First-principles data

compound; symmetry; case; method; remark; result; measured
monoclinic Ni3GeSi2; #11; point defect Ge_Ni× (next to 1 Ge, 4 Ni and 5 Si), supercell size: 24 atoms, reference: pure elements; r²SCAN+rVV10; -; defect formation energy 3.90 eV; -
PdPtAs4; P21/c; (001) surface, 6.0 Å film; GGA-PBEsol; -; ionization energy 5.01 eV; -
Mo2SSe2Te; -; Br substituting for S in a sheet, 25% Br; DFT-LDA; doubtful: the moment doesn't fit the electron count, so bands are partly filled on this k-mesh; "net spin moment of the cell 0.604 μB; largest spin moment on one atom 0.194 μB"; -
monoclinic CdHg5Te6; #6; point defect Vac_Te× (site 2 of 6), simulation box of 24 atoms; HSE; -; "theoretical widest gap near the Fermi level 0.675 eV; theoretical gap between filled and empty levels 0.675 eV"; -
rock-salt SnSe; #225; -; GGA-PBEsol; -; theoretical band gap 0.00 eV; SnSe (Pnma): band gap = 0.88 eV (polycrystal, 95% dense, UV-Vis-NIR reflectance)
orthorhombic H2MnOCl2(1 0 0) slab; #62; 8.9 Å thick film; HSE12; -; ionization energy 7.29 eV; -
RbNiBr3; P63/mmc; (11-20) surface, 10.9 Å film; HSEsol; not the ground state; theoretical band gap 2.79 eV; -
AgCd2AlS4; I-42m; (100) surface, 8.6 Å film; GGA-PBEsol; -; ionization energy 6.25 eV; -
orthorhombic VCo2NiSi5(1 0 0) slab; #44; 5.6 Å thick film; r²SCAN; -; "mean distance to the nearest neighbour 2.275 Å; distance between the film's outermost nuclei 3.799 Å; shortest distance between two atoms 2.225 Å"; -
rhombohedral PuAl3; #166; -; vdW-DF-cx; not the ground state; "density of states within about 0.4 eV of the Fermi level 1.664 states/eV per atom; spin polarisation near the Fermi level 72.56 %; largest spin moment on one atom 5.000 μB"; -
trigonal La3PdAl3Si2; #157; -; optB86b-vdW; -; density of states within about 0.4 eV of the Fermi level 0.493 states/eV per atom; -
triclinic Re2STe3; #2; -; r²SCAN+D3(BJ); -; volume 23.8 Å³/atom; -